Computed values

MgSnS₂ [P4/mmm], constrained to the MgPbS₂ lattice by PBEsol → mean distance to the nearest neighbour 2.809 Å, mean distance from the Sn site to its 6 nearest neighbours 2.812 Å
L10 AuCu [P4/mmm] by PW91 (remark: doubtful: it relaxed to a cell whose proportions differ from the given one's by over 8%) → volume 15.2 Å³/atom; vs expt.: volume 14.39 Å³/atom (diffraction)
MnVAsP [P3m1] by PBEsol → net magnetic moment 0.40 μB/atom
wurtzite Si₀.₅Ge₀.₅ by HSE06 → calculated band gap 1.03 eV; vs expt.: Si0.5Ge0.5 (alloy, amorphous): optical gap 1.43 eV (film, hydrogenated a-Si,Ge:H, about 50 at.% Ge, magnetron sputtered, Tauc plot)
HgZnSeTe [P2], +1.5% (001) biaxial strain by PBEsol → volume 25.5 Å³/atom
ordered In₁.₅Al₀.₅O₃ [R3], +1% (11-20) biaxial strain by MACE-MPA-0 (machine-learned potential) → energy relative to the unstrained cell 1.946 meV/atom, mean in-plane stress, positive in tension 2.569 GPa
NaTiNi₂F₁₀ [Fdd2] by r²SCAN → largest spin moment on one atom 1.410 μB
AgP₃ [Pm-3m] by PBE → volume 16.3 Å³/atom
SbNbTe4 [P-6m2], +2.4% uniaxial strain along [1-100] by PBE+D3(BJ) → density of states within about 0.2 eV of the Fermi level 0.862 states/eV per atom, energy relative to the unstrained cell 1.285 meV/atom, uniaxial stress, positive in tension 0.764 GPa
BaCaTi₂O₆ [Fm-3m], +1.2% (001) biaxial strain by PBEsol (remark: doubtful) → hole mass (harmonic mean over directions) 1.122 m_e
GaB₃N₃P [Pmm2] by PET-OMat-S+D3(BJ) (machine-learned potential) → formation energy -0.38 eV/atom
zinc-blende aluminum arsenide, at p = 2 GPa by LDA (remark: without LO-TO splitting) → highest zone-center phonon frequency 371 cm-1; vs expt.: AlAs (zinc blende, F-43m) at ambient pressure: highest zone-centre phonon 363 cm⁻¹ (Raman)
BiSb₃Te₆, ultrathin sheet, isotropic in-plane strain of +3% by PBE → mean electron effective mass 0.09 m_e
Li2TaPO6 [P4/m] by GW (G₀W₀@PBE) → calculated band gap 3.55 eV
Sn2CGe [P63mc], +1% biaxial strain in the (0001) plane by LDA → volume 21.1 Å³/atom
SnGeSi₄ [Imm2], +1% (001) biaxial strain by GFN1-xTB (tight binding) → energy relative to the unstrained cell 1.512 meV/atom, mean in-plane stress, positive in tension 1.005 GPa
Sc3AlO6 [Cm] by PBEsol → mean distance from the Sc site to its first shell of neighbours 2.074 Å
Sc2In2AlN5 [R3m], -1.2% biaxial strain in the (0001) plane by PBE → volume 11.4 Å³/atom
V7Fe6 [R-3m], on the lattice of Ta7Fe6 by PBE (remark: doubtful) → net magnetic moment 0.65 μB/atom
HfZr₂Ti₂N₅ [R-3m], [0001] axis strained uniaxially by +2% by RPBE → density of states within about 0.2 eV of the Fermi level 0.359 states/eV per atom
Hf2Ti3CN4 [R3m] by PBE → lattice constant a 3.117 Å, lattice constant c 37.85 Å, density 8.895 g/cm³, mean distance to the nearest neighbour 2.182 Å, shortest distance from N to its first shell of neighbours 2.151 Å, longest distance from N to its first shell of neighbours 2.288 Å
Sr₂HfRuO₆ [I4/m] by SevenNet-0 (machine-learned potential) → volume 13.2 Å³/atom
ordered Si₀.₃₇₅Ge₀.₆₂₅ [P-43m], +0.5% (001) biaxial strain by PBE (remark: without LO-TO splitting) → highest zone-center phonon frequency 390 cm-1
ordered Ga₀.₅Al₀.₅Sb [P3m1] by GW (G₀W₀@PBE) → calculated smallest direct gap 0.802 eV
AlB₃N₄ [Imm2], at p = 2 GPa by PBE+D3(BJ) → mean electron effective mass 0.55 m_e
SnSb2Te4 [R-3m], -3.6% uniaxial strain along [11-20] by r²SCAN (remark: doubtful: the gap is so narrow that the bands may be crossed or inverted) → calculated smallest direct gap 0.052 eV
cubic perovskite barium ruthenate [Pm-3m], constrained to the SrRuO₃ lattice by PBE → density of states within about 0.2 eV of the Fermi level 0.546 states/eV per atom, spin polarisation near the Fermi level -0.33 %, largest spin moment on one atom 0.830 μB
TiO2 [P42/nmc] by PET-MAD-S 1.6 (machine-learned potential) → volume 9.9 Å³/atom; vs expt.: TiO2 (P42/mnm): volume 10.39 Å³/atom (300 K, diffraction)
ScZnAlO₄ [R3m], under biaxial strain of -3% in the (0001) plane, other dimensions fixed by rigid-ion Morse (force field) (remark: without LO-TO splitting) → highest zone-center phonon frequency 844 cm-1
spinel manganese dioxide by PBE → calculated band gap 0.61 eV; vs expt.: MnO2 (β, P42/mnm): band gap 0.26 eV
LaSb2 [Cmce], on the lattice of LaBi2 by PBE+D3(BJ) → calculated band gap 0.00 eV; vs expt.: unstrained LaSb2 (Cmce): band gap 0 eV (a metal, no gap)
CaTiO₃ (calcium titanate) [R3m] by BLYP → mean electron effective mass 1.26 m_e